With optB86b-vdW, we obtain for ordered InP<sub>0.5</sub>Sb<sub>0.5</sub> in C2/m a volume of 24.6 Å³ per atom.

With DFT-PBEsol, we obtain for CrInO<sub>2</sub> in R-3m ((11-20)-plane biaxial strain: +0.5%) a volume of 12.7 Å³ per atom.

With HISS, we obtain for SnSe<sub>2</sub> in P2<sub>1</sub> a volume of 33.7 Å³ per atom. Experiment gives SnSe2 (P-3m1) a volume of 25.74 Å³/atom (diffraction).

With PET-MAD-S 1.6 (machine-learned potential), we obtain for InScAg<sub>2</sub>S<sub>4</sub> in I-4 a volume of 24.4 Å³ per atom.

With HISS, we obtain for Zn<sub>2</sub>AgY<sub>3</sub> in P4/mmm a volume of 23.5 Å³ per atom.

Calculations on Ru<sub>5</sub>TaSi<sub>4</sub> in P4/mmm (under 4 GPa) with r2SCAN+SOC yield a volume of 12.8 Å³ per atom.

Calculations on Bi<sub>2</sub>O<sub>2</sub>S in P-3m1 with vdW-DF-cx yield a volume of 18.8 Å³ per atom.

Calculations on zinc-blende HgSe ((110)-plane biaxial strain: +1%) with Stillinger-Weber (force field) yield a volume of 28.4 Å³ per atom. As measured, unstrained HgSe (F-43m) has a volume of 28.15 Å³/atom (diffraction).

With SevenNet-l3i5 (machine-learned potential), we obtain for SrLaAg2Si2 in P-3m1 a volume of 24.5 Å³ per atom.

Calculations on Zr<sub>3</sub>LuN<sub>4</sub> in Pm-3m with DFT (LDA) yield a volume of 11.7 Å³ per atom.

With DFT-r2SCAN, we obtain for Al<sub>2</sub>AgO<sub>3</sub>Br in Cm a volume of 15.1 Å³ per atom.

Calculations on Al<sub>4</sub>BAs<sub>3</sub>Sb<sub>2</sub> in R3m (under 0.5 GPa) with DFT-PBEsol yield a volume of 23.3 Å³ per atom.

Calculations on Pt<sub>3</sub>SnS<sub>6</sub>Se<sub>2</sub> in P3m1 with r2SCAN+D3(BJ) yield a volume of 20.4 Å³ per atom.

With DFT-r2SCAN, we obtain for TiSrBr<sub>6</sub> in R-3m a volume of 41.1 Å³ per atom.

With DFT (LDA), we obtain for B1 PbS ((111)-plane biaxial strain: -2%) a volume of 24.6 Å³ per atom. In the lab, unstrained PbS (Fm-3m) shows a volume of 26.15 Å³/atom (diffraction).

Calculations on CsBrF2 in Pnnm with DFT-PBEsol yield a volume of 27.3 Å³ per atom.